compound	space group	system	functional	remark	result	experiment
CsSiF₅(011̄8) surface	R3m, #160	-	r²SCAN+rVV10	-	surface energy per unit area 0.14 J m-2	-
tricalcium orthophosphate (Ca₃(PO₄)₂)	P2₁/c, #14	(001) face	r2SCAN	-	surface energy per unit area 0.73 J m-2	-
SrLa3Ta2V2O12	P1	-	r2SCAN	-	modulus of rigidity 74 GPa; modulus of elasticity 192 GPa	-
Sc₃Mo₈N₁₆	P2/m, #10	-	r2SCAN	-	cell volume per atom 10.5 Å³/atom	-
Rh2IrS4	C2/m	-	r²SCAN+rVV10	-	density ρ 7.86 g/cc; energy relative to competing phases -9 meV/atom; E_coh 5.10 eV per atom; D(EF) 0.18 per eV per atom	-
Ti₄₇CoGe₄₈	Pm, #6	-	r2SCAN	-	density ρ 6.30 g/cc; energy relative to competing phases 54 meV/atom; E_coh 4.88 eV per atom; D(EF) 0.31 per eV per atom	-
Al₅C₃N	P6₃/mmc, #194	-	r²SCAN+rVV10	-	modulus of rigidity 125 GPa; modulus of elasticity 304 GPa	-
Cs₃Li₂CuSeS₂	Pmma, #51	-	rev-vdW-DF2	-	enthalpy of formation -1.09 eV per atom	-
LiTiPd2	Fm-3m	(110) surface	r2SCAN	-	surface energy per unit area 1.38 J m-2	-
fcc elemental iron	-	-	r2SCAN	-	cell volume per atom 12.1 Å³/atom	volume = 11.58 Å³/atom (diffraction)
Pb₂OIF(100) surface	Cmme, #67	against: water	band alignment in G0W0 (on r²SCAN's bands)	about 0.9 eV less on a face of like energy	G0W0 ionization potential 7.71 eV; electron affinity χ at the G_0W_0 level 4.21 eV; hole driving force for water oxidation (G0W0, pH 7) 2.46 eV	-
CaMgCd₂S₄(011) surface	Pc, #7	-	r²SCAN+rVV10	-	surface energy per unit area 0.59 J m-2	-